* GeTi3O8 in P312: rigid-ion Morse (force field) (remark: doubtful) volume 23 Å³ per atom
* AlB3N4 in Imm2, orthorhombic: rVV10 (remark: doubtful) hole mass (harmonic mean over directions) 1.137 m_e
* delafossite CuInO2 in R-3m, rhombohedral: LDA lowest optical phonon at the zone centre (negative if imaginary) 121.1 cm⁻¹
* skutterudite EuRu4P12: LDA calculated band gap 0.0 eV
* Sn6C5Ge in P3m1, trigonal, pressurized to 4.5 GPa: AM05 calculated band gap 0.0 eV
* ordered Sn0.5Ge0.5Te in P4/mmm, tetragonal, biaxially strained by +1% in the (001) plane: r²SCAN energy relative to the unstrained cell 2.349 meV/atom, mean in-plane stress, positive in tension 1.343 GPa
* KFeBr4 in P4/mmm, tetragonal: PBEsol formation energy -0.9 eV per atom
* Sc5Al2P7 in C2/m, monoclinic, biaxially strained by -1% in the (010) plane: LAK density of states within about 0.4 eV of the Fermi level 0.086 states/eV per atom
* Y2ScBiO6 in R3: PBEsol electron effective mass 3.92 electron masses
* Ga3NPAs in P3m1, trigonal: LDA (remark: doubtful: it includes the strain energy of another functional's geometry) formation energy -0.2 eV per atom
* NaMgAs in P4/nmm, tetragonal, -1% uniaxial deformation along [100]: PBEsol (remark: without LO-TO splitting) highest zone-center phonon 313 cm⁻¹
* BeHgZn2Te4 in C2, +2.4% biaxial strain in the (001) plane, other dimensions held: SevenNet-0 (machine-learned potential) energy relative to the unstrained cell 10.14 meV/atom, mean in-plane stress, positive in tension 2.199 GPa
* MnNbO4 in Cmmm, orthorhombic, pressurized to 4 GPa: AM05 magnetic moment 0.6 μB per atom
* GdAuIn in P-62m, hexagonal: PBE volume 24 Å³ per atom; vs experiment: volume = 22.68 Å³/atom (diffraction)
* MgSiN2 in P3m1, +1% biaxial strain in the (0001) plane: mBJ calculated smallest direct gap 2.201 eV; vs experiment: MgSiN2 (Pna21): smallest direct gap = 6.35 eV (film, optical transmittance)
* LaHg2 in P6/mmm, -3% biaxial strain in the (0001) plane: r²SCAN lowest optical phonon at the zone centre (negative if imaginary) 40.97 cm⁻¹
* Li2O in Pn-3m, cubic: PBE calculated smallest direct gap 3.249 eV
* Co6PdGaN2 in P4/mmm, tetragonal, +4.5% [110]/[001] shear strain: PBEsol density of states within about 0.2 eV of the Fermi level 1.110 states/eV per atom, spin polarisation near the Fermi level -51.50 %, largest spin moment on one atom 1.389 μB, energy relative to the unstrained cell 5.006 meV/atom, shear stress 3.410 GPa
* Ni3Ag3Sn2 in Pmm2, orthorhombic, +1.6% uniaxial deformation along [001]: PBE longest distance from Ni to its first shell of neighbours 3.310 Å, mean transverse strain -0.525 %
* YRh5 in P6/mmm: PBEsol lattice constant a 5.149 Å, lattice constant c 4.269 Å, density 10.22 g/cm³, mean distance to the nearest neighbour 2.650 Å; vs experiment: a = 5.141, c = 4.294 Å
* LiMgIn2 in F-43m, cubic, pressurized to 1.5 GPa: PET-OMAD-S (machine-learned potential) volume 21 Å³ per atom
* TiO2 in Fd-3m, cubic: LDA static dielectric constant 7; vs experiment: TiO2 (rutile, P42/mnm): static permittivity = 104 (ceramic, at microwave frequency)
* Y2Sc2GaN5 in R3m, rhombohedral: SevenNet-l3i5 (machine-learned potential) (remark: without LO-TO splitting) highest zone-center phonon 629 cm⁻¹
* InGa2N3 in Cm, monoclinic, biaxially strained by -1% in the (001) plane: PBEsol lattice constant a 12.06 Å, lattice constant b 3.257 Å, lattice constant c 7.925 Å, density 6.552 g/cm³, mean distance to the nearest neighbour 1.966 Å, shortest distance from In to its first shell of neighbours 2.081 Å
* CrCl3, two-dimensional (2D) nanosheet: LDA+U magnetic moment 0.0 μB per atom
* Mg2GeSiN4 in P21, monoclinic, biaxially strained by -1% in the (010) plane: PBEsol longest distance from Si to its first shell of neighbours 1.760 Å, strain normal to the (010) plane 0.636 %
* InGaAl2Se6 in R3, +1.12% shear strain between [0001] and [1-100]: PBEsol (remark: doubtful: the gap is so narrow that the bands may be inverted) hole mass (harmonic mean over directions) 0.480 m_e
* Co6ZnGeC2 in P4/mmm, tetragonal, biaxially strained by +1.6% in the (001) plane: PET-OMAD-S (machine-learned potential) volume 10 Å³ per atom
* LaKO2 in P63/mmc, hexagonal, pressurized to 1 GPa: PBEsol volume 21 Å³ per atom; vs experiment: LaKO2 (R-3m) at ambient pressure: volume = 18.49 Å³/atom (diffraction)
* VGeSn in Fdd2, orthorhombic: PBEsol calculated band gap 0.0 eV
* CdPbO2 in P4mm, tetragonal: PBE+D3(BJ) calculated smallest direct gap 1.674 eV
* Ba4PbZr5O15 in Cmmm, orthorhombic: PBE formation energy -3.1 eV per atom